Calculated properties

Au3Cu (Pmmn) was studied in PBEsol, where its average volume per atom equals 16 Å³/atom. In the lab, Au3Cu (Pm-3m) shows a volume of 17.07 Å³/atom (diffraction).

Within PET-OMat-S (machine-learned potential), V6O (P-31m) (remark: without LO-TO splitting) is found to have a highest phonon wavenumber at q = 0 (without LO–TO splitting) of 416 cm-1.

SrPtS2O (Cmcm) was studied in r²SCAN+rVV10, where its harmonic mean of the directional hole effective masses equals 1.970 m0.

Within PBEsol, Pd4NiCuSn2 (Pmmm) is found to have an average volume per atom of 15 Å³/atom.

ScInO3 (P2/m) was studied in BLYP, where its electron effective mass m* equals 0.56 m0.

Within PBEsol, CdGe2 (R-3m) (remark: without LO-TO splitting) is found to have a highest phonon wavenumber at q = 0 (without LO–TO splitting) of 210 cm-1.

RuCo2Ni (Cm) was studied in PET-OMat-S (machine-learned potential), where its formation enthalpy equals 0.1 eV per atom.

Within MACE-MPA-0 (machine-learned potential), ScCuNiGe2 (I-4m2) is found to have a formation enthalpy of -0.5 eV per atom.

Within rVV10, CI3F3Ge (C2/m) (remark: without LO-TO splitting) is found to have a highest phonon wavenumber at q = 0 (without LO–TO splitting) of 1041 cm-1.

Within PBEsol+DMFT, Co6Sn5Al (Cmmm) (biaxially strained by +3.6% in the (010) plane) is found to have a computed E_g of 0.0 eV.

K5FeO4 (Pmmn) was studied in r²SCAN, where its maximum site-projected spin moment equals 3.950 Bohr magnetons.

Within SCAN, HfTi5Sn4 (P4/m) is found to have a computed E_g of 0.0 eV.

Within r²SCAN, W2Ru6SiGe3 (I4mm) is found to have a formation enthalpy of -0.2 eV per atom.

Cu4ScInAl2S4Se4 (C2) (biaxially strained by -1% in the (100) plane) was studied in HSE06, where its computed E_g equals 2.1 eV.

NaBe4Sb3 (R-3m) was studied in SCAN+rVV10, where its average volume per atom equals 20 Å³/atom.

Within PBEsol, Sc3Mn2PtGe3 (Amm2) (spins ferromagnetic) is found to have a mean density of states in a window of roughly ±0.2 eV centred on E_F of 0.650 states/eV per atom, a spin polarisation near the Fermi level of -27.79 % and a maximum site-projected spin moment of 2.013 Bohr magnetons.

Cs2WO3 (P-62c) was studied in r²SCAN, where its bulk elastic modulus equals 22 GPa.

W2VS4Te2 (P3m1) was studied in PBEsol+DMFT, where its long-time d-shell moment in the paramagnet (maximum over sites) equals 0.831 Bohr magnetons, its largest unscreened (instantaneous) d-shell local moment equals 2.062 Bohr magnetons and its ratio of the quasiparticle effective mass to the band mass equals 1.666.

Within r²SCAN+rVV10, TaMoCo5Pt (P4/mmm) (on the lattice of TaMoCo5Ni) is found to have a magnetic moment of 0.2 μ_B/atom.

Within r²SCAN, Mo2Co5Rh (Amm2) is found to have a mean density of states in a window of roughly ±0.2 eV centred on E_F of 0.665 states/eV per atom, a spin polarisation near the Fermi level of 21.01 % and a maximum site-projected spin moment of 0.952 Bohr magnetons.

Within TASK, CrC (I41/amd) (on the lattice of CrB) (remark: doubtful: a control may not isolate what it is meant to, or may not be quite as described) is found to have a mean density of states in a window of roughly ±0.2 eV centred on E_F of 0.538 states/eV per atom, a spin polarisation near the Fermi level of 4.49 % and a maximum site-projected spin moment of 2.290 Bohr magnetons.

Within PBEsol, FePt (Amm2) is found to have a formation enthalpy of -0.1 eV per atom. As measured, FePt (P4/mmm) has a formation enthalpy of -46 kJ/mol (high-temperature direct synthesis calorimetry).

GaSc2N3 (Cmcm) (ordering with Cmcm symmetry, 44% of pairs unlike) was studied in HSE06, where its computed lowest direct bandgap equals 2.480 eV.

Within r²SCAN+rVV10, MgSnSeTe (P3m1) is found to have a computed E_g of 0.0 eV.